TbNiAl (P-62m): calculated and measured properties

Volume. Experiment gives 18.21 Å³/atom (diffraction). Calculations give 17.99 Å³/atom with r²SCAN.